Calculated properties

Compound; Space group; System; Method; Result; measured
monoclinic LiBePdBr₅; Pm; compare: mixture; PBE against the same mixture; energy in PBE above the mixture of its competing phases 27 meV per atom; -
tetragonal Au₂GaAl₃; P4̄m2; -; PBEsol; energy of formation -0.4 eV per atom; -
orthorhombic BeCH₄Br₂; Ama2; -; r2SCAN+D3; "density 2.42 g/cm³; energy above competing phases 4 meV/atom"; -
tetragonal La₂HgTe; I4/mmm; -; r2SCAN+rVV10; "largest atomic moment 0.16 μB; magnetisation 0.00 T; size of the spin polarisation at Fermi level 0.0 %; lead of parallel spins over the best other order -43.7 meV per magnetic atom"; -
orthorhombic LuTeI; Pmmn; -; r2SCAN+rVV10; "density 6.57 g/cm³; energy above competing phases 5 meV/atom; cohesive energy 4.39 eV/atom"; -
Ta2ReSbS6; C2/m; -; optB86b-vdW; energy of formation -0.9 eV per atom; -
hexagonal HfTiSn; P6₃/mmc; -; r2SCAN, from the Fermi surface; mean plasma frequency 1.60 eV; -
orthorhombic SrIrSn₂; Cmcm; -; r2SCAN; resistivity at 300 K of a square wire 8 nm wide in r2SCAN 32.5 μΩ cm; -
Ag2InS2I; Pnma; -; r2SCAN+rVV10; energy of formation -0.4 eV per atom; -
triclinic Ti₅Rh₉; P1̄; -; r2SCAN; net moment 0.0 μB per atom; -
tetragonal HgZrTe; P4/nmm; -; r2SCAN+rVV10; "density 9.87 g/cm³; energy above competing phases 145 meV/atom; cohesive energy 3.65 eV/atom; states at Fermi level 0.78 per eV per atom"; -
cubic CsPbCl₃; Pm3̄m; -; r2SCAN; electronic permittivity by r2SCAN 3.62; -
orthorhombic Rb₂CdTiSe₄; Fddd; -; an independent-particle absorption spectrum (r2SCAN, shifted to HSE06's gap); "birefringence at 589 nm 0.138; refractive index at 589 nm 2.26; calculated height of the onset of absorption above the band gap 0.19 eV"; -
elpasolite Cs₂KAlF₆; Fm3̄m; -; HSE06; calculated band gap 9.4 eV; -
monoclinic H₂B₂P₂O₇; C2; -; r2SCAN; net moment 0.0 μB per atom; -
KNaSO4; P3m1; -; r2SCAN+rVV10; volume 13 Å³ per atom; volume 13.96 Å³/atom (diffraction)